Crystal	Space group	Case	Theory	Remark	Result	measured
Ba$_{5}$Ga$_{2}$Sb	Fmmm, No. 69	neutral Ba vacancy (site 1 of 3), 32-site supercell	DFT-HSE06	-	electronic density of states near the Fermi level (within about 0.4 eV) 0.775 states/eV per atom	-
BeTe$_{5}$Zn$_{4}$	Cm, No. 8	-	DFT-r2SCAN	-	photon energy at which the absorption coefficient reaches 10 μm⁻¹ 2.989 eV; reflectance at 589 nm 26.41 %; RI at 589 nm 3.115; imaginary part of the refractive index at 589 nm 0.003; RI at 193 nm 1.605; imaginary part of the refractive index at 193 nm 2.547	-
Cd$_{2}$HgTe$_{4}$Zn	Amm2, No. 38	Bi at the Te position (next to 2 Cd and 2 Hg), 1 out of 16	DFT-r2SCAN	doubtful	calculated largest gap near E$_{F}$ 0.380 eV	-
ScPd2In7	I4/mmm	(100) surface, 9.0 Å film	DFT-PBEsol	-	surface energy γ 0.9 J m-2	-
MgO$_{4}$V$_{2}$	I4$_{1}$/amd, No. 141	W at the vanadium position, 1 out of 8	PBEsol+U	-	electronic density of states near the Fermi level (within about 0.4 eV) 0.203 states/eV per atom; spin polarisation near the Fermi level -4.67 %; net μ$_{spin}$ per cell 1.519 μ_B; maximum local spin moment 2.259 μ_B	-
Li$_{6}$S$_{2}$Se	C2/m, No. 12	As at the S position, 1 out of 8	DFT-PBEsol	-	net μ$_{spin}$ per cell 0.999 μ_B; maximum local spin moment 0.294 μ_B	-
beta-As2Te3	R-3m	-	HSE06+D3	doubtful: two programs disagree under rVV10	cell length c 29.34 Å; average interlayer distance d 9.780 Å	a = 4.047, c = 29.492 Å (300 K, powder diffraction)
Sc5Ti3N8	R-3m	Ta substituting for Sc (site 3 of 3), 1 in 10	DFT-r2SCAN	-	energy of substitution 1.9 eV	-
Fe$_{2}$LiN$_{3}$Sr$_{2}$	C2/c, No. 15	neutral N vacancy (6-fold site), 32-atom host supercell, chemical potentials taken from the elemental phases	DFT-r2SCAN	-	defect formation enthalpy ΔH$_{f}$ 3.0 eV	-
V$_{2}$W	P6$_{3}$/mmc, No. 194	(10$\bar{1}$0) surface plane, 12.7-Å-thick slab	OFR2	-	work function 4.5 eV	-
CrRh	P4/mmm, No. 123	-	MACE-MPA-0 (machine-learned potential)	-	average volume per atom 13 Å³ per atom	-
NbAuAl	P-6m2	(11-20) surface, 13.1 Å film	MS-B86bl	doubtful: it includes the strain energy of another functional's geometry	surface energy γ 1.7 J m-2	-
InMgSc$_{2}$	Pmmm, No. 47	neutral In vacancy, 32-site supercell	HSEsol	-	electronic density of states near the Fermi level (within about 0.4 eV) 0.677 states/eV per atom	-
Al$_{2}$Ta$_{3}$	P4/mbm, No. 127	-	MGGAC	-	calculated E$_{g}$ 0.0 eV	-
Sc2FeCo3	-	(10-10) film, about 8 Å thick (on the ordered crystal's own axes), with Nb for the outermost Sc	DFT-PBEsol	-	net magnetic moment μ 0.4 Bohr magnetons per atom	-
GaIrMnPt	I$\bar{4}$m2, No. 119	Al at the Ga position, 1 out of 8	DFT-r2SCAN	-	lattice constant a 4.044 Å; cell length c 6.957 Å; doped-site bond distance d$_{avg}$, averaged over the 12 nearest neighbours 2.724 Å; relative change in volume per atom -0.100 %	-
CaIrSr$_{2}$	Pnma, No. 62	(010) surface plane, 14.5-Å-thick slab	optB88-vdW	doubtful: the k-mesh, or the interpolation on it, may be too coarse	work function 2.4 eV	-
BaCa3Pd	I4mm	(100) surface, 11.4 Å film	rVV10	doubtful: it includes the strain energy of another functional's geometry	surface energy γ 0.5 J m-2	-
FeHfZr$_{2}$	Cmc2$_{1}$, No. 36	-	DFT-r2SCAN	-	mean bond length at the Hf site for 2-fold coordination 2.549 Å	-
Mn$_{5}$Te$_{6}$	R$\bar{3}$, No. 148	-	DFT-r2SCAN	doubtful: it relaxed to a cell whose proportions differ from the given one's by over 8%	elastic modulus C$_{13}$ 37.52 GPa; elastic modulus C$_{33}$ 71.20 GPa; elastic modulus C$_{44}$ 13.85 GPa; maximum zone-centre vibrational frequency of the computational cell 191.4 cm^-1; maximum local spin moment 4.507 μ_B; polycrystalline Poisson's ratio ν (Hill average) 0.349	-
AuLaO	R$\bar{3}$m, No. 166	-	MACE-MPA-0 (machine-learned potential)	-	lowest ω$_{opt}$(Γ) (< 0 if imaginary) 67.68 cm^-1	-
3R-NbSe2	R3m	-	MN15-L	-	electronic density of states near the Fermi level (within about 0.4 eV) 0.720 states/eV per atom	-
NiPtRu$_{2}$	R3m, No. 160	(11$\bar{2}$0) surface plane, 8.0-Å-thick slab	SOGGA	doubtful: it includes the strain energy of another functional's geometry	surface energy γ 3.0 J m-2	-
F$_{5}$SrY	C2/c, No. 15	H at the F position (2-fold site), 1 out of 20	DD-r²SCANH	-	calculated largest gap near E$_{F}$ 9.430 eV; calculated occupied-unoccupied gap 9.430 eV	-